Computed values

According to DFT-r2SCAN, ScZr2N in Cmmm, No. 65 has a mean atomic volume of 18.3 Å³ per atom. Experimentally, Ca2Si (Pnma) has a band gap of 0.9 eV (298 K, from conductivity slope or optical absorption edge, not stated which). At the DD-RSH-CAM level, antifluorite dicalcium silicide shows a computed VBM–CBM gap of 1.10 eV. At the r2SCAN+rVV10 level, a (120)-oriented surface of α-tetraarsenic tetrasulfide shows a γ_surf of 0.19 J/m^2. According to DFT-r2SCAN, Ta7In2C6 in P-3m1 has a shear modulus of elasticity of 146 GPa and a Young's modulus of 360 GPa. At the r2SCAN+rVV10 level, a (101)-oriented surface of barium thorate in Pnma, No. 62 shows a γ_surf of 1.02 J/m^2. According to r2SCAN+U, La7Ni8ScO16(O2)8 in P1, No. 1 has a formation energy per atom of -1.87 eV/atom. At the DFT-r2SCAN level, Zr3GeO8 in Fmm2, No. 42 shows a net spin moment of 0.00 μ_B/atom. Experiment gives Ba2InSbO6 (tetragonal) a density of 7.33 g/cm³. At the DFT-r2SCAN level, Ba2InSbO6 in Fm-3m shows a mass density of 7.07 g/cc, a formation energy with respect to competing phases of -72 meV per atom and an atomization energy per atom of 4.99 eV/atom. At the DFT-r2SCAN level, Fe3Sb in P63/mmc (elements: metals) shows a minimum site-exchange energy of two unlike atoms of 2.49 eV. According to DFT-r2SCAN, AgMgInSe3 in Cm has a r2SCAN-calculated ε_inf of 6.38. At the DFT-r2SCAN level, Ru7Nb9O32 in Fmm2, No. 42 shows a net spin moment of 0.10 μ_B/atom. At the DFT-r2SCAN level, a (0001)-oriented surface of V2Cd2C in P-3m1, No. 164 shows a γ_surf of 0.27 J/m^2. According to HSEsol, zirconium disulfide in Pnnm, No. 58 has a net spin moment of 0.00 μ_B/atom. At the r2SCAN+rVV10 level, Cs2AgYBr4Cl2 in I4/mmm, No. 139 shows a mass density of 4.27 g/cc and an atomization energy per atom of 3.71 eV/atom. At the DFT-r2SCAN level, BaIrZn in P4/nmm, No. 129 shows a formation energy per atom of -0.22 eV/atom. According to DFT-r2SCAN, CrAlSi in Fdd2, No. 43 has a formation energy per atom of -0.18 eV/atom. According to r2SCAN+rVV10, GaAl2Se3 in P-31m, No. 162 has a formation energy per atom of -0.76 eV/atom. At the DFT-r2SCAN level, Tl2Mn2O7 in Fd-3m, No. 227 shows a compression modulus of 203 GPa. According to r2SCAN+rVV10, KSrBi(BO3)2 in P2_1/m, No. 11 has a mean atomic volume of 13.6 Å³ per atom. According to DFT-r2SCAN, CuMo3S4 in P-1, No. 2 has a net spin moment of 0.00 μ_B/atom. According to DFT-r2SCAN, the (010) surface of Ca2Pt in Pnma has a γ_surf of 0.70 J/m^2. According to DFT-r2SCAN, SmNi4Sn2 in I4/mcm, No. 140 has a mass density of 9.10 g/cc, a formation energy with respect to competing phases of -3 meV per atom and an electronic density of states at the Fermi level N(E_F) of 0.58 per eV per atom. Measurements on MnO (Fm-3m) find a density of 5.37 g/cm³ (manganosite, cubic) and a cohesive energy of 915.1 kJ/mol, or 4.742 eV per atom (enthalpy of atomisation at 298 K). At the r2SCAN+rVV10 level, manganosite (manganese(II) oxide) shows a mass density of 5.53 g/cc and an atomization energy per atom of 5.07 eV/atom. At the the study of a defect (r2SCAN, against HSE06's band edges) level, interstitial Ru in SrLaAlGeO6 in P4/nmm shows an E_form (mid-gap Fermi level, growth conditions favoring the defect) of 7.86 eV and an interstitial incorporation energy of ruthenium from its elemental phase, with the Fermi level at the centre of the band gap of 7.86 eV. According to r2SCAN+rVV10, VGa2Al in I-4m2, No. 119 has a mass density of 6.35 g/cc, a formation energy with respect to competing phases of 13 meV per atom, an atomization energy per atom of 3.97 eV/atom and an electronic density of states at the Fermi level N(E_F) of 0.15 per eV per atom. In the lab, Zr5Te4 (I4/m) shows a volume of 24.74 Å³/atom (293 K, diffraction). According to DFT-r2SCAN, Zr5Te4 in I4/m, No. 87 has a mean atomic volume of 25.4 Å³ per atom. According to r2SCAN+rVV10, Cs3Sc4Se8 in R-3m, No. 166 has a net spin moment of 0.00 μ_B/atom. At the HSE06+D3 level, Sr19Ga2Sn19O40 in C2, No. 5 shows a computed VBM–CBM gap of 0.41 eV. At the DFT-r2SCAN level, lithium metaborate in I-42d, No. 122 shows a hole self-trapping energy of 0.90 eV and an energy of the self-trapped hole level above the valence band maximum of 2.57 eV. According to r2SCAN+rVV10, YInS2 in C2, No. 5 has a shear modulus of elasticity of 21 GPa and a Young's modulus of 53 GPa. According to DFT-r2SCAN, a (100)-oriented surface of SnGe19Si12 in I-43m, No. 217 has a γ_surf of 1.24 J/m^2. At the DFT-r2SCAN level, Pd3Te4 in C2/m, No. 12 shows a formation energy per atom of -0.34 eV/atom.